Formula & Space group & Theory & Remark & Result & experimental value \\
\hline
orthorhombic Ba3ZnO & Pnma & DFT (r2SCAN) & - & maximum on-site magnetic moment 0.23 Bohr magnetons; saturation magnetization 0.00 T; absolute DOS spin polarization at E_F 0.00 %; min(E_non-FM) − E_FM -38 meV per magnetic atom & - \\
monoclinic TbZr2Te4 & C2/m & DFT (r2SCAN) & 4f moments left out & maximum on-site magnetic moment 0.26 Bohr magnetons; saturation magnetization 0.00 T; absolute DOS spin polarization at E_F 0.00 %; min(E_non-FM) − E_FM -13 meV per magnetic atom & - \\
monoclinic Mo2CoAs3 & P21/m & DFT (r2SCAN) & - & maximum on-site magnetic moment 1.41 Bohr magnetons; saturation magnetization 0.00 T; absolute DOS spin polarization at E_F 0.00 %; min(E_non-FM) − E_FM -25 meV per magnetic atom & - \\
hexagonal K2Pt3Sb3 & P63/mcm & r2SCAN+rVV10 & the magnetic order is undecided & maximum on-site magnetic moment 0.24 Bohr magnetons; saturation magnetization 0.09 T; absolute DOS spin polarization at E_F 52 %; min(E_non-FM) − E_FM 0.0 meV per magnetic atom & - \\
hexagonal Fe2B & P-62m & DFT (r2SCAN) & - & maximum on-site magnetic moment 2.60 Bohr magnetons; saturation magnetization 1.88 T; absolute DOS spin polarization at E_F 48 %; min(E_non-FM) − E_FM 92 meV per magnetic atom & Fe2B (I4/mcm): saturation magnetisation 1.51 T (293 K); Fe2B (tetragonal CuAl2-type, I4/mcm): ordered moment 1.9 μB (for Fe) \\
AgWO4 & P-1 & r2SCAN+U & - & maximum on-site magnetic moment 0.40 Bohr magnetons; saturation magnetization 0.00 T; min(E_non-FM) − E_FM -60 meV per magnetic atom & - \\
Ti2VN3 & Pnma & DFT (r2SCAN) & - & maximum on-site magnetic moment 1.48 Bohr magnetons; saturation magnetization 0.00 T; absolute DOS spin polarization at E_F 0.00 %; min(E_non-FM) − E_FM -128 meV per magnetic atom & - \\
tetragonal Nd5Zn4I & P4/mmm & r2SCAN+rVV10 & 4f moments left out; the magnetic order is undecided & maximum on-site magnetic moment 0.16 Bohr magnetons; saturation magnetization 0.06 T; absolute DOS spin polarization at E_F 17 %; min(E_non-FM) − E_FM 1 meV per magnetic atom & - \\
hexagonal La23Pt7Cd4 & P63mc & DFT (r2SCAN) & the magnetic order is undecided & maximum on-site magnetic moment 0.09 Bohr magnetons; saturation magnetization 0.00 T; absolute DOS spin polarization at E_F 2 %; min(E_non-FM) − E_FM 2 meV per magnetic atom & - \\
triclinic MoSn16Ge15Si31As & P1 & DFT (r2SCAN) & - & maximum on-site magnetic moment 1.83 Bohr magnetons; min(E_non-FM) − E_FM -2 meV per magnetic atom & - \\
orthorhombic CrTa5S4 & Aem2 & DFT (r2SCAN) & the magnetic order is undecided & maximum on-site magnetic moment 1.99 Bohr magnetons; saturation magnetization 0.07 T; absolute DOS spin polarization at E_F 92 %; min(E_non-FM) − E_FM 6 meV per magnetic atom & - \\
monoclinic AgCo2O4 & P2/m & DFT (r2SCAN) & the magnetic order is undecided & maximum on-site magnetic moment 0.46 Bohr magnetons; saturation magnetization 0.14 T; absolute DOS spin polarization at E_F 83 %; min(E_non-FM) − E_FM 0.0 meV per magnetic atom & - \\
triclinic Cu16RuSi7O24 & P1 & B3LYP & the magnetic order is undecided & maximum on-site magnetic moment 1.01 Bohr magnetons; saturation magnetization 0.03 T & - \\
tetragonal Fe2PdAu & P4mm & DFT (r2SCAN) & - & maximum on-site magnetic moment 3.14 Bohr magnetons; saturation magnetization 1.29 T; absolute DOS spin polarization at E_F 67 %; min(E_non-FM) − E_FM 9.8 meV per magnetic atom & - \\
Ni8Al2Si & Cmmm & DFT (r2SCAN) & the magnetic order is undecided & maximum on-site magnetic moment 0.37 Bohr magnetons; saturation magnetization 0.13 T; absolute DOS spin polarization at E_F 58 %; min(E_non-FM) − E_FM 0.0 meV per magnetic atom & - \\
rhombohedral CuAlF6 & R-3 & DFT (r2SCAN) & - & maximum on-site magnetic moment 1.26 Bohr magnetons; saturation magnetization 0.27 T; min(E_non-FM) − E_FM 3 meV per magnetic atom & - \\
Heusler Ni2MnSi & - & DFT (r2SCAN) & - & maximum on-site magnetic moment 3.58 Bohr magnetons; saturation magnetization 1.10 T; absolute DOS spin polarization at E_F 23 %; min(E_non-FM) − E_FM 71.7 meV per magnetic atom & - \\
orthorhombic MnNi8Zn3N3 & Pmmm & DFT (r2SCAN) & - & maximum on-site magnetic moment 2.92 Bohr magnetons; saturation magnetization 0.00 T; absolute DOS spin polarization at E_F 0.00 %; min(E_non-FM) − E_FM -44 meV per magnetic atom & - \\
monoclinic SnV2Br6 & P2/m & r2SCAN+rVV10 & - & maximum on-site magnetic moment 2.50 Bohr magnetons; saturation magnetization 0.00 T; min(E_non-FM) − E_FM -105.3 meV per magnetic atom & - \\
rhombohedral ThMn6Pt21 & R-3 & DFT (r2SCAN) & - & maximum on-site magnetic moment 4.12 Bohr magnetons; saturation magnetization 0.76 T; absolute DOS spin polarization at E_F 6 %; min(E_non-FM) − E_FM 15 meV per magnetic atom & - \\
hexagonal CsNiV3O9 & P-6c2 & DFT (PBEsol) & the magnetic order is undecided & maximum on-site magnetic moment 1.45 Bohr magnetons; saturation magnetization 0.10 T; min(E_non-FM) − E_FM -1 meV per magnetic atom & - \\
monoclinic Fe3Pd2Au & C2/m & DFT (r2SCAN) & - & maximum on-site magnetic moment 3.20 Bohr magnetons; saturation magnetization 1.35 T; absolute DOS spin polarization at E_F 60 %; min(E_non-FM) − E_FM 25 meV per magnetic atom & - \\
cubic Fe3Ge & Fm-3m & DFT (r2SCAN) & - & maximum on-site magnetic moment 2.71 Bohr magnetons; saturation magnetization 1.76 T; absolute DOS spin polarization at E_F 46 %; min(E_non-FM) − E_FM 96 meV per magnetic atom & saturation moment per atom 1.323 μB (saturation magnetisation); Fe3Ge (Pm-3m): ordered moment 2.2 μB (for Fe, by magnetisation measurements) \\
cubic NbMnCo2 & Fm-3m & DFT (r2SCAN) & - & maximum on-site magnetic moment 3.58 Bohr magnetons; saturation magnetization 1.33 T; absolute DOS spin polarization at E_F 87 %; min(E_non-FM) − E_FM 100 meV per magnetic atom & - \\
monoclinic Co3Ir7 & C2/m & DFT (r2SCAN) & - & maximum on-site magnetic moment 1.97 Bohr magnetons; saturation magnetization 0.00 T; absolute DOS spin polarization at E_F 0.00 %; min(E_non-FM) − E_FM -44 meV per magnetic atom & - \\
MgV2O3 & Immm & hybrid DFT (HSE06) & - & maximum on-site magnetic moment 2.18 Bohr magnetons; saturation magnetization 0.00 T; min(E_non-FM) − E_FM -291 meV per magnetic atom & - \\
tetragonal Ba7Hf4Nb2O18N & I4/mmm & DFT (r2SCAN) & - & maximum on-site magnetic moment 0.16 Bohr magnetons; saturation magnetization 0.02 T; absolute DOS spin polarization at E_F 22 %; min(E_non-FM) − E_FM 10 meV per magnetic atom & - \\
LiHg32Be6MoSe40 & P-4 & r2SCAN+rVV10 & - & maximum on-site magnetic moment 1.27 Bohr magnetons; saturation magnetization 0.01 T; absolute DOS spin polarization at E_F 22 %; min(E_non-FM) − E_FM 6 meV per magnetic atom & - \\
trigonal NiNb3F18 & P-3c1 & r2SCAN+rVV10 & - & maximum on-site magnetic moment 0.88 Bohr magnetons; saturation magnetization 0.04 T; min(E_non-FM) − E_FM 76 meV per magnetic atom & - \\
InVO2 & C2/m & DFT (r2SCAN) & the magnetic order is undecided & maximum on-site magnetic moment 1.40 Bohr magnetons; saturation magnetization 0.40 T; absolute DOS spin polarization at E_F 74 %; min(E_non-FM) − E_FM 1 meV per magnetic atom & - \\
rhombohedral KGdN2H2 & R-3m & hybrid DFT (HSE06) & the magnetic order is undecided & maximum on-site magnetic moment 6.93 Bohr magnetons; saturation magnetization 0.00 T; min(E_non-FM) − E_FM -1 meV per magnetic atom & - \\
monoclinic MnSi2O5 & C2/c & r2SCAN+U & - & maximum on-site magnetic moment 4.19 Bohr magnetons; saturation magnetization 0.00 T; min(E_non-FM) − E_FM -3 meV per magnetic atom & - \\